{"compound": "Ag4SnSb", "space_group": "P4mm", "method": "GGA-PBEsol", "resistivity at 300 K [μΩ cm]": 13.0}
{"compound": "YNi3Zn2", "space_group": "P6/mmm", "method": "r²SCAN", "lowest optical phonon at the zone centre (negative if imaginary) [cm⁻¹]": -35.41}
{"compound": "MnCo3", "space_group": "Pm-3m", "experiment": "Co0.75Mn0.25 (alloy, Fm-3m): ordered moment 0.6 μB (for Co, average moment)", "method": "GGA-PBEsol", "density of states within about 0.2 eV of the Fermi level [states/eV per atom]": 1.424, "mean Fermi velocity [10⁵ m/s]": 2.751, "spin polarisation near the Fermi level [%]": 35.32, "largest spin moment on one atom [μB]": 2.159}
{"compound": "BaCaAuGa", "space_group": "R3m", "method": "M06-SX", "density of states within about 0.2 eV of the Fermi level [states/eV per atom]": 0.482}
{"compound": "CoAl3", "space_group": "P4/mmm", "method": "AM05", "lowest optical phonon at the zone centre (negative if imaginary) [cm⁻¹]": 114.1}
{"compound": "CuAl2-type RhZr2", "method": "HSEsol", "density of states within about 0.4 eV of the Fermi level [states/eV per atom]": 0.834}
{"compound": "KMgVO4", "space_group": "Cmcm", "method": "PET-OMAD-S (machine-learned potential)", "remark": "without LO-TO splitting", "top optical phonon [cm⁻¹]": 913}
{"compound": "SrMgIn2Zn2", "space_group": "P-3m1", "method": "PET-OMAD-S (machine-learned potential)", "lowest optical phonon at the zone centre (negative if imaginary) [cm⁻¹]": 47.42}
{"compound": "K3Ag3Bi2", "space_group": "R-3m", "method": "r²SCAN", "static permittivity": 14.0}
{"compound": "half-Heusler TiCoAs", "space_group": "F-43m", "system": "under 12 GPa pressure", "method": "TASK", "computed smallest direct gap [eV]": 2.543}
{"compound": "InLaPt2Al2", "space_group": "P-3m1", "method": "r2SCAN+SOC", "energy of formation [eV per atom]": -0.91}
{"compound": "Ta2WCN2", "space_group": "Cm", "method": "PET-MAD-S 1.6 (machine-learned potential)", "remark": "without LO-TO splitting", "top optical phonon [cm⁻¹]": 621}